Simulation summary

## monoclinic AlGaSSe₂ (space group Cc)
hybrid DFT (HSE06) results
computed E_gap: 2.84 eV

## rhombohedral Au₂CuIn₄ (space group R-3m), cell parameters taken from Au₂CuSn₄
hybrid DFT (HSE06) results
computed E_gap: 0.00 eV

## trigonal Ag₃LaSb₂ (space group P-3m1), [1-100]–[11-20] shear strain: +3.38%
vdW-DF2 results
computed E_gap: 0.00 eV

## cubic CoNiRu₆ (space group Pm-3)
DFT (r2SCAN) results
computed E_gap: 0.00 eV

## tetragonal ordered Mg₀.₂Cd₀.₈O (space group I4/m)
DFT (r2SCAN) results
computed E_gap: 0.48 eV

## rhombohedral S₅SeTeZn₇ (space group R3m)
DFT-PBEsol results
computed E_gap: 0.17 eV

## tetragonal AgNi (space group P4/mmm)
DFT (r2SCAN) results
computed E_gap: 0.00 eV

## tetragonal C₄MoZr₃ (space group I4/mmm), cell parameters taken from Ti₃MoC₄
hybrid DFT (HSE06) results
computed E_gap: 0.00 eV

## Hf5Bi4 (space group I4/m), +1.6% biaxial strain in the (001) plane, other dimensions held
hybrid DFT (HSE06) results
computed E_gap: 0.00 eV

## monoclinic C₆H₄N₂Se (space group P2₁/c)
HSE06+D3(BJ) results
computed E_gap: 4.37 eV

## tetragonal Ba₂Br₂MgS₂ (space group I4/mmm), biaxially strained by +1.2% in the (001) plane
DFT-PBEsol results
computed E_gap: 2.56 eV

## cubic boron nitride
RS-DDH results
computed E_gap: 6.29 eV
expt.: band gap = 6.0 eV (cubic (zincblende), indirect)

## triclinic arsenic trisulfide (As₂S₃) (space group P-1), biaxially strained by -1% in the (001) plane
HSE06+D3 results
computed E_gap: 2.79 eV
expt.: unstrained As2S3 (monoclinic alpha (orpiment), P21/c): band gap = 2.7 eV (optical absorption)

## tetragonal ordered Ge₀.₆₂₅Si₀.₃₇₅ (space group P-4m2)
MN15-L results
computed E_gap: 0.71 eV

## tetragonal Br₂CuH₄O₄Pb₂ (space group P4mm)
hybrid DFT (HSE06) results
computed E_gap: 3.08 eV

## Sn5SiC4 (space group R3m), at 2 GPa
rev-vdW-DF2 results
computed E_gap: 0.00 eV

## SrPd5Ga2 (space group Immm), -1.2% biaxial strain in the (100) plane
DFT-PBEsol results
computed E_gap: 0.00 eV

## trigonal Fe₂GeRh₃ (space group P-3m1), cell parameters taken from Fe₂Co₃Ge
DFT (r2SCAN) results
computed E_gap: 0.00 eV

## orthorhombic Cd₂SSe₂Zn (space group Cmc2₁), under uniaxial strain of +2.4% in the [100] direction, other dimensions fixed
r2SCAN50 results
computed E_gap: 4.43 eV

## orthorhombic ordered LaRhSi₀.₅Ge₀.₅N (space group Imma), pressurized to 2.5 GPa
DFT-PBEsol results
computed E_gap: 0.00 eV

## tetragonal Al₆CoPtRu₄ (space group P4/mmm), (001) in-plane biaxial strain of +1%, no out-of-plane cell relaxation
DFT (r2SCAN) results
computed E_gap: 0.00 eV

## trigonal ordered In₀.₅Ga₀.₅P₀.₂₅Sb₀.₇₅ (space group P3m1), pressurized to 6 GPa
r2SCAN0 results
remark: doubtful
computed E_gap: 0.48 eV

## triclinic Au₂PbSn₃Sr₃ (space group P1), Cm atomic arrangement with 33% mixed pairs
hybrid DFT (HSE06) results
computed E_gap: 0.00 eV

## triclinic AlAsSSe₃ (space group P1), uniaxially strained by +0.8% along [010]
GW (G₀W₀@r2SCAN) results
computed E_gap: 2.48 eV

## Ba3Sr3Pb2SbGe3 (space group C2)
HSE12s+SOC results
computed E_gap: 0.00 eV

## cubic C₃MnN₃Rb (space group Fm-3m)
DFT (r2SCAN) results
computed E_gap: 0.00 eV

## K2HgSiSe4 (space group I-42m), on the lattice of K2HgGeSe4
hybrid DFT (HSE06) results
computed E_gap: 2.68 eV

## monoclinic C₃Ge₁₂Sn (space group Pm)
DFT (r2SCAN) results
computed E_gap: 0.00 eV

## rhombohedral AuBa₂BrS₂ (space group R-3m)
DD-RSH-CAM results
computed E_gap: 4.48 eV

## TiAsSe4 (space group P2/m)
HSE06+D3(BJ) results
computed E_gap: 0.00 eV

## monoclinic Pb₅S₅SeSn (space group Pm)
r2SCANh results
computed E_gap: 0.64 eV

## Ni7Ge (space group P-6m2), +3.6% biaxial strain in the (0001) plane, other dimensions held
hybrid DFT (HSE06) results
remark: doubtful: the cell isn't fully relaxed
computed E_gap: 0.00 eV